At the r²SCAN+D3(BJ) level, CdSb2 (P43212) shows an effective mass of electrons of 0.12 m_0.

According to DFT (PBEsol), BiRhYLi (F-43m, #216) (remark: without LO-TO splitting) has a highest phonon wavenumber at q = 0 (without LO–TO splitting) of 324 1/cm.

At the hybrid DFT (HSE06) level, ZnHg2S3 (Cc) shows a theoretical band gap of 1.2 eV.

According to hybrid DFT (HSE06), TcKRb2O4 (I-4, #82) (at a pressure of 10 GPa) has a theoretical band gap of 2.5 eV.

At the hybrid DFT (HSE06) level, Sn2Si5Ge (Pm) shows a theoretical band gap of 0.6 eV.

According to hybrid DFT (HSE06), ScPdBi (F-43m) (on the lattice of LaPdBi) has a theoretical band gap of 0.0 eV.

According to hybrid DFT (HSE06), AuNiPt8 (P4/m, #83) (remark: doubtful) has an arithmetic mean of the Voigt and Reuss shear moduli of 74.70 GPa, a Hill-averaged Young's modulus of 202.8 GPa, a highest Gamma-point phonon wavenumber of the calculated cell of 198.4 1/cm, a Pt4Au–Pt4Ni mixing energy (I4/m endmembers as reference) of -35.34 meV per atom, an isotropic Poisson ratio (VRH) of 0.357 and an aggregate compressional wave velocity VP of 4.117 km s⁻¹.

According to r²SCAN+D3(BJ), BiSbOS2 (P4/nmm, #129) ((001) biaxial strain, ε = +1.5%) has a cell parameter a of 3.949 Å, a lattice parameter c of 13.56 Å, a ρ_calc of 6.455 g/cm^3, a mean nearest-neighbor separation of 2.452 Å, a d_min(O–first shell) of 2.338 Å and a distance from O to its farthest first-shell neighbor of 2.338 Å.

At the M06-SX level, Zn2MgO3 (I-4m2, #119) (at a pressure of 10 GPa) shows a theoretical band gap of 3.7 eV. As measured, Zn2MgO3 (alloy, P63mc) has a band gap of 3.99 eV (film, optical transmission).

At the DFT (PBEsol) level, NbV2Al (I4/mmm) shows a near-Fermi-level density of states (DOS, window half-width ≈ 0.4 eV) of 0.840 states/eV per atom, an arithmetic mean of the Voigt and Reuss shear moduli of 56.64 GPa, a Hill-averaged Young's modulus of 152.1 GPa, a highest Gamma-point phonon wavenumber of the calculated cell of 358.5 1/cm, a V3Al–Nb3Al mixing energy (P4/mmm endmembers as reference) of 56.95 meV per atom and an isotropic Poisson ratio (VRH) of 0.343.

According to rSCAN, GaAlAsSb (Pmm2) (-2.4% biaxial strain in the (001) plane) has a strain energy Es of 10.31 meV per atom and an average in-plane normal stress (+ tensile, − compressive) of -2.674 GPa.

At the PET-OMat-S (machine-learned potential) level, Ir4Ga3Zn (P4/mmm) shows a mean atomic volume of 14 Å3/atom.

At the DFT (PBEsol) level, CuO (P42/mmc, #131) (constrained to the AgO lattice) shows a near-Fermi-level density of states (DOS, window half-width ≈ 0.2 eV) of 0.616 states/eV per atom and a mean Fermi velocity ⟨vF⟩ of 2.780 10⁵ m/s.

According to DFT (PBEsol), SrCd2S3 (Immm, #71) has a mean atomic volume of 22 Å3/atom.

According to r²SCAN+D3(BJ)-ATM, Cd2CaCs2Te4 (C2/m, #12) has an effective mass of electrons of 0.42 m_0.

According to AM05, Al3AgLa2CaGe2 (Amm2, #38) has a formation energy per atom of -0.6 eV per atom.